Simulation summary

[hybrid DFT (HSE06)] Mn6Co5Ga(0 1 0) slab [Cmmm], t_film = 18.1 Å: calculated energy band gap = 0.00 eV
[hybrid DFT (HSE06)] Sc3TiIr4 [P4/mmm]: calculated energy band gap = 0.00 eV
[hybrid DFT (HSE06)] ScMo2Al4(1 0 1) slab [I4/mmm], t_film = 4.1 Å: calculated energy band gap = 0.00 eV
[r2SCAN+rVV10] CdCo2F6(10-10) slab [P-31m], t_film = 4.5 Å: calculated energy band gap = 1.72 eV
[DFT (PBEsol)] Ta3MoGa2C2(11-20) slab [P3m1], t_film = 7.7 Å: calculated energy band gap = 0.00 eV
[DFT (PBEsol)] alpha-molybdenum monoboride(1 0 0) slab, t_film = 7.8 Å: calculated energy band gap = 0.00 eV; vs experimental value: bulk MoB (α, I41/amd): band gap 0 eV (metallic, no gap)
[HISS] SrMnZrN3(0 0 1) slab [P21/m], t_film = 14.6 Å: calculated energy band gap = 0.00 eV
[DFT (r2SCAN)] Mg3Pd2Ag3 [P-62m]: calculated energy band gap = 0.00 eV
[hybrid DFT (HSE06)] Ca2Au2Zn(1 0 0) slab [P4/mbm], t_film = 7.3 Å: calculated energy band gap = 0.00 eV
[DFT (r2SCAN)] Ba2GaSe [Cmcm]: calculated energy band gap = 0.00 eV
[DFT (r2SCAN)] BaAg2SnSe3Te [P1]: calculated energy band gap = 0.18 eV
[DFT (LDA)] MgCdS2 [Pmmn]: calculated energy band gap = 0.97 eV
[SG4] YRh2B2C, slab cut parallel to the (100) plane, ≈8-Å-thick layer: calculated energy band gap = 0.00 eV
[r2SCAN+D3(BJ)] Zr2TiN2 [C2/m], (001) surface, 11.3 Å film: calculated energy band gap = 0.00 eV
[BEEF-vdW] 2H-NbTe2 [P63/mmc]: calculated energy band gap = 0.00 eV; vs experimental value: NbTe2 (phase not stated): band gap 0 eV (metallic, no gap)
[hybrid DFT (HSE06)] Fe4Rh5Cu [P4/mmm]: calculated energy band gap = 0.00 eV
[DFT (r2SCAN)] ZrIr2Si, slab cut parallel to the (001) plane, around 10 Å in thickness, indices relative to the ordered structure's axes, outermost Ir exchanged for Co: calculated energy band gap = 0.00 eV
[hybrid DFT (HSE06)] LaRh2(10-10) slab [P63/mmc], t_film = 9.3 Å: calculated energy band gap = 0.00 eV; vs experimental value: bulk LaRh2 (Fd-3m): band gap 0 eV (a metal, no gap)
[HSE06+D3(BJ)] W3MoS8 [Pm], two-dimensional structure, 2-layer: calculated energy band gap = 1.82 eV; vs experimental value: Mo0.25W0.75S2 (alloy, P63/mmc): band gap 2.27 eV (1 layer, 300 K, scanning tunnelling spectroscopy)
[DFT (LDA)] PuBi [Fm-3m], (110) surface, 6.7 Å film (remark: not the ground state): calculated energy band gap = 0.00 eV
[SCAN0] NaLiCa2In2F12 [P3]: calculated energy band gap = 7.96 eV
[hybrid DFT (HSE06)] Sc4AsP2S [Cmmm]: calculated energy band gap = 0.00 eV
[DFT (PBEsol)] InGa4AlSb6 [Cm]: calculated energy band gap = 0.17 eV
[DD-r2SCANH] KNa2H3Cl6 [C2/m]: calculated energy band gap = 8.99 eV